First-principles data

Within r2SCAN meta-GGA, Mn2PCl in Cm (+2.4% biaxial strain in the (001) plane) is found to have a D(E) averaged from about 0.4 eV below to about 0.4 eV above E_F of 0.395 states/eV per atom and a maximum atom-resolved spin moment of 3.653 Bohr magnetons.
orthorhombic ordered Hf0.75Ti0.25O2 in Amm2, #38 was studied in DFT-LDA, where its cell volume per atom equals 10.3 Å^3/atom.
trigonal WPtS2Se2 in P-3m1, #164 was studied in MS2 (remark: doubtful), where its D(E) averaged from about 0.2 eV below to about 0.2 eV above E_F equals 0.175 states/eV per atom.
Within rev-vdW-DF2, orthorhombic CuO (copper monoxide) in Cmce, #64 is found to have a cell volume per atom of 10.3 Å^3/atom. When CuO (C2/c) is measured, the volume is 10.13 Å³/atom (diffraction).
Within MEAM (force field), NiPt in Pm-3m is found to have a relative energy vs. the P2 polymorph of 289.7 meV atom⁻¹.
Within PET-OMAD-S (machine-learned potential), rhombohedral Ti8C5 in R-3m, #166 (+1.5% biaxial strain in the (0001) plane) is found to have a strain energy of 5.541 meV atom⁻¹ and a mean in-plane stress (negative in compression) of 5.012 GPa.
NiAgIr2 in P4mm was studied in DFT (PBE), where its basal-plane ρλ equals 6.893 10⁻¹⁶ Ω m² and its ρ × λ parallel to the c axis equals 9.851 10⁻¹⁶ Ω m².
Within SevenNet-0 (machine-learned potential), rhombohedral YbPbTe2 in R-3m, #166 (remark: without LO-TO splitting) is found to have a maximum zone-center phonon frequency (no LO-TO splitting) of 110 cm-1.
monoclinic NaMgBO3 in C2/c, #15 was studied in DFT (PBEsol), where its CBM effective mass equals 0.46 m_e.
Within PBEsol0, trigonal ScCuS2 in P3m1, #156 (-2.4% uniaxial strain along [0001], other dimensions held) is found to have a calculated lowest direct band-gap energy E_dir of 3.316 eV. Measurements on unstrained ScCuS2 (P3m1) find a smallest direct gap of 2.3 eV (optical absorption).
Within HSE06 hybrid DFT, a sheet of MnNiCl4 is found to have an ionisation energy of 7.52 eV.
Within MACE-MPA-0 (machine-learned potential), Si4CSn3 in Pm (+1.6% uniaxial strain along [100]) is found to have a strain energy of 0.879 meV atom⁻¹ and a longitudinal stress in uniaxial tension (+) or compression (−) of 0.796 GPa.
Within DFT (PBEsol), InGaSb2 in P3m1 is found to have a formation enthalpy of -0.06 eV atom⁻¹.
Within GFN1-xTB (tight binding), tetragonal ordered GaP0.5As0.25Sb0.25 in P-42m, #111 is found to have a single-crystal elastic constant C44 of 36.73 GPa, a Voigt-Reuss-Hill Poisson ratio ν_VRH of 0.297, a hardness (Vickers, empirical estimate) of 4.487 GPa, a polycrystalline longitudinal sound velocity of 4.741 km s⁻¹, a polycrystalline transverse sound velocity of 2.546 km s⁻¹ and a θ_D from the mean sound velocity of 292.1 K.
Within DFT (PBE), rhombohedral AlBAs2 in R3m, #160 is found to have a calculated bandgap of 0.44 eV.
Within PET-OMAD-S+D3(BJ) (machine-learned potential), ε-indium(II) selenide in P-6m2, #187 is found to have a cell volume per atom of 27.3 Å^3/atom.
trigonal ordered Ta0.5Nb0.5N in P3m1, #156 was studied in r2SCAN meta-GGA, where its D(E) averaged from about 0.2 eV below to about 0.2 eV above E_F equals 0.227 states/eV per atom and its Fermi-surface average of v_F equals 3.341 10⁵ m/s.
hexagonal HfVN2 in P-6m2, #187 (+1.2% biaxial strain in the (0001) plane) was studied in DFT (PBEsol), where its cell volume per atom equals 10.0 Å^3/atom.
tetragonal AgCuMn2As2 in P-4m2, #115 was studied in DFT (PBE), where its net magnetic moment μ equals 1.07 Bohr magnetons per atom.
trigonal CdHgBeTe3 in P3m1, #156 was studied in RPBE, where its hole effective mass (harmonic mean over directions) equals 0.163 m_e.
Within rev-vdW-DF2, hexagonal boron nitride (+1.5% uniaxial strain along [0001], other dimensions held) is found to have a lowest optical phonon frequency at Γ (imaginary shown as negative) of 31.72 cm-1.
HfSiC2 in P63mc was studied in DFT (PBEsol), where its CBM effective mass equals 0.31 m_e.
Within LDA+U, tetragonal ZnSnO2 in I4mm, #107 is found to have a hole effective mass (harmonic mean over directions) of 0.529 m_e.
Within DFT-LDA, Cd3HgSTe3 in Imm2 is found to have a formation enthalpy of -0.35 eV atom⁻¹.